First-principles data

formula & space group & case & theory & remark & calculated E$_{gap}$ [eV] & lab value \\
\hline
BaPbSn$_{2}$O$_{6}$ & Pmm2, No. 25 & - & LDA & - & 0.89 & - \\
Co$_{2}$Se$_{3}$ & P2$_{1}$/m, No. 11 & - & r2SCAN & - & 0.00 & - \\
Au3TaS3Te & R3m & - & TASK & - & 1.47 & - \\
BAl$_{3}$P$_{4}$ & Amm2, No. 38 & - & GW (G0W0 from HSE06) & - & 1.92 & - \\
rhombohedral double perovskite NiLa$_{2}$MnO$_{6}$ & - & - & PBEsol+SOC & - & 0.42 & NiLa2MnO6 (monoclinic B-site ordered double perovskite, P21/c): band gap 1.42 eV (ceramic, UV-visible absorption) \\
CsCdCoH$_{6}$ & P312, No. 149 & - & DD-r2SCANH & doubtful: the k-points may have missed a band edge, or a crossing of bands & 4.38 & - \\
MgAgAlSe$_{3}$ & Cm, No. 8 & - & rSCAN & - & 1.33 & - \\
YZnAl & P6$_{3}$/mmc, No. 194 & -2.4% biaxial strain in the (0001) plane & r2SCAN & - & 0.00 & - \\
LiCrS$_{2}$ & C2/m, No. 12 & at 1.5 GPa & HSEsol & doubtful: the k-points may have missed a band edge, or a crossing of bands & 2.06 & - \\
Pb3Ge6C & R3m & - & PBEsol & - & 0.00 & - \\
Hf$_{2}$FeIr$_{3}$ & Cmmm, No. 65 & - & N12 & - & 0.00 & - \\
Cr$_{3}$NbHf$_{2}$N$_{6}$ & P3m1, No. 156 & at 5 GPa & HSE06 & - & 0.00 & - \\
Ruddlesden-Popper Ba$_{2}$SnO$_{4}$ & I4/mmm, No. 139 & +4.5% shear strain between [110] and [001] & TASK & - & 4.34 & - \\
WTi2IrO8 & Cmm2 & at 20 GPa & r2SCAN & - & 0.00 & - \\
CH$_{3}$N$_{3}$O$_{2}$Se & P$\bar{1}$, No. 2 & +1.6% biaxial strain in the (010) plane, other dimensions held & HISS & - & 5.83 & - \\
C2H8N2 & P21/c & - & MS-PBEl & - & 4.99 & - \\
NbB$_{2}$ & P6$_{3}$/mmc, No. 194 & on the lattice of WB2 & HSE06 & - & 0.00 & unstrained NbB2 (phase not stated): band gap 0 eV (metallic, no gap) \\
Cu$_{5}$SnSi & P4/mmm, No. 123 & -3% uniaxial strain along [110] & r2SCAN & - & 0.00 & - \\
C6H4S4 & P-1 & at 1.5 GPa & r2SCAN+D3(BJ) & - & 1.66 & - \\
GaAl$_{5}$As$_{6}$ & Pmm2, No. 25 & at 2 GPa & GW (G0W0 from PBE) & - & 1.90 & - \\
PdCuAsO & P4/nmm, No. 129 & -0.75% biaxial strain in the (001) plane & PBEsol & - & 0.00 & - \\
Al$_{4}$NPAs$_{2}$ & P$\bar{4}$m2, No. 115 & - & BEEF-vdW & - & 0.77 & - \\
higher manganese silicide Mn$_{4}$Si$_{7}$ & - & +1.6% uniaxial strain along [001], other dimensions held & HSE06 & - & 1.39 & unstrained Mn4Si7 (P-4c2): band gap 0.6 eV (from intrinsic conduction above 500 C, compositions MnSi1.73 to MnSi1.75) \\
C$_{7}$H$_{3}$F$_{2}$N & P2$_{1}$/m, No. 11 & at 2 GPa & HSE06+D3(BJ) & - & 4.18 & - \\